First-principles data

Compound & Space group & Functional & Result & experimental value \\
\hline
AgSc2O4H & R-3m, rhombohedral & r2SCAN+rVV10 & formation energy -2.66 eV/atom & - \\
Ti4RhN2 & I4/mmm & a learned potential, which relaxed it where DFT didn't & volume, as a learned potential alone relaxes it 12.12 Å³ per atom; formation energy, as a learned potential alone relaxes it -1.279 eV per atom; energy above rivals, as a learned potential alone relaxes it 42 meV per atom & - \\
ZrTe4Se & Cmcm & HSE & calculated least direct gap 0.18 eV & - \\
ScCd3 & P6_3/mmc, hexagonal & r²SCAN & resistivity at 300 K of a square wire 8 nm wide in r2SCAN 34.3 μΩ cm & - \\
Na2BaSb4O8 & P-4 & r²SCAN & density 3.79 g/cm³; cohesive energy 4.18 eV/atom & - \\
LaSnH & Cmcm, orthorhombic & phonons alone in PBEsol, at 300 K & mean free path of electrons at 300 K 10.1 nm & - \\
K2BaMgAs2 & Pmc2_1, orthorhombic & r²SCAN & net magnetic moment 0.00 μB/atom & - \\
BaIn4Te & Cmcm & r2SCAN+rVV10 & net magnetic moment 0.00 μB/atom & - \\
molybdenum diselenide (MoSe2) & P6_3/mmc, hexagonal & a calculation of effective masses (r2SCAN on HSE06+D3's structure, without spin-orbit coupling) & hole mass in the lightest direction 0.69 mₑ; hole mass in the heaviest direction 1.36 mₑ; holes' distance to the next band at their edge 0.76 eV; electrons' least distance to the next band, among the states near their edge 0.73 eV; holes' least distance to the next band, among the states near their edge 0.24 eV & MoSe2 (P63/mmc): hole mass = 0.6 m_e (monolayer, 80 K, micro-ARPES) \\
Mg3SiO4F2 norbergite & - & r²SCAN & electronic permittivity 2.46; lowest optical vibration at Γ 111 cm⁻¹; highest vibration at Γ, with the longitudinal shift 1057 cm⁻¹ & - \\
K2Si4O9 & C2 & r²SCAN & static dielectric constant 4.7 & - \\
ScMgRu2 & Fm-3m, cubic & GGA-PBEsol & logarithmic mean energy of the phonons that couple 12.0 meV; London penetration depth without defects 45 nm; coherence length without defects 225 nm; spread of the superconducting gap over the Fermi surface 45 %; product of λ and the phonons' mean square energy 120 meV² & - \\